Q: What does PET-MAD-S 1.6+D3(BJ) (machine-learned potential) give for Cd7S4Se3 (R3m)?
A: The polycrystalline shear modulus in the Voigt-Reuss-Hill approximation is 14.79 GPa, the VRH-averaged elastic modulus E is 40.84 GPa, the elastic tensor component C11 is 79.17 GPa, the elastic tensor component C12 is 50.26 GPa, the elastic tensor component C13 is 42.53 GPa and the elastic tensor component C33 is 86.33 GPa.

Q: What does PET-MAD-S 1.6 (machine-learned potential) give for B2 AuZn (Pm-3m)?
A: The polycrystalline shear modulus in the Voigt-Reuss-Hill approximation is 19.78 GPa, the VRH-averaged elastic modulus E is 55.68 GPa, the elastic tensor component C11 is 105.9 GPa, the elastic tensor component C12 is 97.73 GPa, the elastic tensor component C44 is 48.07 GPa and the ν (Hill average) is 0.408.
As measured, AuZn (Pm-3m) has a C11 of 147.4 GPa (single crystal, experiment), a C12 of 126.3 GPa (single crystal, ultrasonic pulse echo) and a C44 of 66.6 GPa (single crystal, 0 K, resonant ultrasound spectroscopy).

Q: What does r2SCAN give for inverse spinel Ga2MgO4 (Imma)?
A: The polycrystalline shear modulus in the Voigt-Reuss-Hill approximation is 101.3 GPa, the VRH-averaged elastic modulus E is 259.4 GPa, the ν (Hill average) is 0.280, the longitudinal wave speed cL in a polycrystal is 7.872 km s⁻¹ and the aggregate shear-wave velocity VS is 4.351 km s⁻¹.

Q: What does PBE give for Mg3GeO4 (Cmmm)?
A: The polycrystalline shear modulus in the Voigt-Reuss-Hill approximation is 78.07 GPa and the VRH-averaged elastic modulus E is 197.2 GPa.